| Formula | Symmetry | System | Theory | Remark | Result | experiment |
|---|---|---|---|---|---|---|
| LiNbO3-type FeInO3 | R3c | - | r²SCAN+U | - | crystal density 6.40 g cm⁻³; energy relative to competing phases 35 meV/atom | - |
| SmRu2Si2 | I4/mmm, No. 139 | - | r2SCAN meta-GGA | - | formation enthalpy -0.97 eV/atom | - |
| Bi3Te2S | P-3m1, No. 164 | - | rev-vdW-DF2 | - | formation enthalpy -0.25 eV/atom | - |
| Mg3Ga2Se6 | R3 | - | r²SCANh | - | V/N 26.4 Å³ per atom | - |
| RhZn7 | Fm-3m | - | r2SCAN meta-GGA | - | formation enthalpy -0.18 eV/atom | - |
| BaCd2P2 | P-3m1, No. 164 | light: sun, lifetime: 1, gap: HSE06, bands: semilocal | AMSET (on r²SCAN's bands) | - | electron mobility in the cell 269.3 cm2/V·s; μ_p in the cell 73.7 cm2/V·s | - |
| Ba2InSbO6 | Fm-3m, No. 225 | (311) slab | r2SCAN meta-GGA | may be polar | surface formation energy 1.35 J m⁻² | - |
| Bi4Mn3ScO12 | C2 | - | HSE06 hybrid DFT | the magnetic order is undecided | magnetic moment per atom 0.60 μ_B/atom | - |
| BaMg3Si4O12 | C2 | - | r2SCAN meta-GGA | - | crystal density 3.70 g cm⁻³; energy relative to competing phases 76 meV/atom; cohesive energy per atom 6.04 eV/atom | - |
| Mn2Ga3 | P4/m, No. 83 | - | PBEsol+DMFT at 600 K with a fixed double counting, paramagnetic | - | calculated paramagnetic-phase band gap from dynamical mean-field theory 0.0 eV; largest DMFT instantaneous on-site magnetic moment (z component) 3.16 Bohr magnetons; DMFT long-time local moment along one axis in the paramagnetic state, maximum over sites 2.80 Bohr magnetons | - |
| Sr2BN2Br | R-3m, No. 166 | - | r2SCAN meta-GGA | - | magnetic moment per atom 0.00 μ_B/atom | - |
| ScRhTe | F-43m | (100) surface | r²SCAN+rVV10 | - | surface formation energy 1.40 J m⁻² | - |
| SrIr2GaSi | P4/nmm | (100) surface | r2SCAN meta-GGA | - | vacuum work function 3.74 eV | - |
| LaB3O6 | C2/c, No. 15 | - | r2SCAN meta-GGA | - | modulus of elasticity in shear 56 GPa; E 147 GPa | - |
| Mg3ZrCu8 | P3m1, No. 156 | - | r2SCAN meta-GGA | - | magnetic moment per atom 0.00 μ_B/atom | - |
| Ti2VO5 | C2/c, No. 15 | - | HSE06 hybrid DFT | - | calculated electronic band gap 0.94 eV | - |
| B2 CaCd | Pm-3m, No. 221 | - | r2SCAN meta-GGA | - | modulus of elasticity in shear 20 GPa; E 50.4 GPa | - |
| Ba4S3Cl | Cmmm | - | r2SCAN meta-GGA | - | modulus of elasticity in shear 23 GPa; E 59 GPa | - |
| Ta2CrB2 | P4/mbm, No. 127 | (110) slab, treated as non-magnetic | DFT (PBEsol) | - | surface formation energy 4.01 J m⁻² | - |
| Ca2CuZn2P3 | P63/mmc | - | r²SCAN+rVV10 | - | V/N 18.5 Å³ per atom | volume = 19.04 Å³/atom (diffraction) |
| Ba3La4O9 | R3, No. 146 | - | r2SCAN meta-GGA | - | incompressibility 94 GPa | - |
| ordered Al2CSe0.5S0.5 | R3m, No. 160 | (01-18) slab | r2SCAN meta-GGA | perhaps lowered by a distortion | surface formation energy 0.85 J m⁻² | - |
| KAgF4 | I4/mcm, No. 140 | - | HSE06 hybrid DFT | - | calculated electronic band gap 3.86 eV | - |
| MgRh2Sn | Fm-3m | (221) surface | r2SCAN meta-GGA | - | surface formation energy 1.60 J m⁻² | - |